Simulation summary

We ran MACE-MPA-0 (machine-learned potential) on a neutral vacancy on the O sublattice (VO) (next to 2 Ge and 1 Si) in GeSiO₄ in Cmmm, #65 (24-atom supercell, referenced to the pure elements) and found that its E_form is 5.09 eV.
When a neutral vacancy on the In sublattice (VIn) in InGaN₂ in P3m1, #156 (36-atom supercell, referenced to the pure elements) is calculated with DFT-PBE (remark: doubtful: it includes the strain energy of another functional's geometry), the E_form is 5.70 eV.
When 2H-gallium phosphide is calculated with DFT-PBE, the a is 3.885 angstrom, the cell parameter along the c axis is 6.399 angstrom, the density ρ is 3.998 g/cm3, the average distance from each atom to its closest neighbor is 2.383 angstrom and the separation of the closest pair of atoms is 2.383 angstrom. In the lab, GaP (P63mc) shows a = 3.839, c = 6.34 Å (nanostructure, powder X-ray diffraction). In the lab, GaP (cubic -43m, F-43m) shows a density of 4130 kg/m³.
When the (101̄0) facet of delafossite CuRhO₂ (5.3 Å thick layer) is calculated with DFT-PBE (remark: doubtful: it includes the strain energy of another functional's geometry), the surface energy γ is 1.45 J m-2.
We ran DFT-r2SCAN on Mn₄Co₃NiAl₄Si₄ in P4̄3m, #215 (remark: doubtful) and found that its density of electronic states g(E) within roughly 0.4 eV on either side of the Fermi level is 0.448 states/eV per atom.
When 1T-TiTe2 in P-3m1 is calculated with PBE+D3(BJ), the a is 3.697 angstrom and the cell parameter along the c axis is 6.373 angstrom. In experiments on it, a = 3.77, c = 6.51 Å (CdI2 type (C6)).
When the (11-20) surface of Cu2GaBi in P-6m2 (6.1 Å film) is calculated with DFT-PBEsol, the computed band-gap energy is 0.00 eV.
When the (110) facet of stishovite (silica) in P4₂/mnm, #136 (11.9 Å thick layer) is calculated with BKS (force field), the surface energy γ is 2.92 J m-2. Experiment gives SiO2 (amorphous, fused silica) a mean surface energy of 0.3 J/m² (approximate, solid-vapour).
We ran HSE06@PBE on BaNa₂S₂ in P3̄m1, #164 and found that its computed band-gap energy is 3.95 eV.
We ran PET-OMAD-S (machine-learned potential) on TaWGe₂Si₂ in C2/m, #12 (remark: without LO-TO splitting) and found that its highest-frequency Γ mode without LO–TO splitting is 342 cm^-1.
We ran DFT-PBEsol on a Hg-on-In substitution (HgIn) (site 4 of 5) in In₅AlN₆ in Cm, #8 (on 1 of 15 sublattice sites) (remark: doubtful) and found that its net spin magnetization integrated over the cell is 0.332 Bohr magnetons and its largest atomic spin magnetic moment is 0.043 Bohr magnetons.
When the (010) facet of TiIrSi₂ in P2₁/m, #11 (4.0 Å thick layer) is calculated with DFT-r2SCAN, the E_vac − E_F is 4.92 eV.